When C<sub>4</sub>H<sub>6</sub> [C2/m] is calculated with r²SCAN+D3(BJ) (remark: doubtful), the mean atomic volume is 9 Å^3/atom.

When mercury lead selenide (HgPbSe<sub>2</sub>) [P-4m2] is calculated with TM, the mean atomic volume is 34 Å^3/atom.

When barium platinum silicide (BaPtSi<sub>3</sub>) [I4mm] (-4.5% equibiaxial strain in (001)) is calculated with WC, the mean atomic volume is 18 Å^3/atom.

We ran AM05 on Cd<sub>6</sub>S<sub>2</sub>SeTe<sub>3</sub> [Cm] (+1% equibiaxial strain in (001)) and found that its mean atomic volume is 31 Å^3/atom.

When barium lead rhodium germanide (BaPbRhGe<sub>2</sub>) [I4mm] is calculated with DFT (PBEsol), the mean atomic volume is 23 Å^3/atom.

We ran DFT-LDA on Sn<sub>5</sub>S<sub>3</sub>Te<sub>2</sub> [Immm] and found that its mean atomic volume is 26 Å^3/atom.

When HZnOF (Pnma) is measured, the volume is 9.38 Å³/atom (diffraction). We ran r2SCAN meta-GGA on HZnOF [Pmn21] and found that its mean atomic volume is 9 Å^3/atom.

We ran PET-OMAD-S (machine-learned potential) on Sc2CuGe3 [P-6m2] and found that its mean atomic volume is 17 Å^3/atom.